Formula & Symmetry & Case & Method & Remark & Volume [Å³/atom] & experiment \\
\hline
tetragonal RbLiCoSe$_{2}$ & I$\bar{4}$m2, tetragonal & - & PBEsol & not the ground state & 22.3 & - \\
orthorhombic Hf$_{4}$Ni$_{4}$BiSb$_{3}$ & Amm2, orthorhombic & - & r2SCAN+rVV10 & - & 20.9 & - \\
rhombohedral BaIr & R$\bar{3}$m, rhombohedral & - & PBEsol & - & 36.0 & - \\
TiTa4Mn5 & P4/mmm & - & PBEsol & - & 13.6 & - \\
cubic germanium(IV) fluoride & I$\bar{4}$3m, cubic & pressurized to 2 GPa & LDA & - & 12.5 & - \\
triclinic C$_{20}$F$_{14}$N$_{4}$ & P$\bar{1}$, triclinic & pressurized to 3 GPa & rVV10 & - & 10.6 & - \\
MnRhAsO & Pmmn & spins parallel & LDA & doubtful & 15.1 & - \\
cubic UGe$_{3}$ & Pm$\bar{3}$m, cubic & - & r2SCAN & - & 18.2 & volume 18.60 Å³/atom (diffraction) \\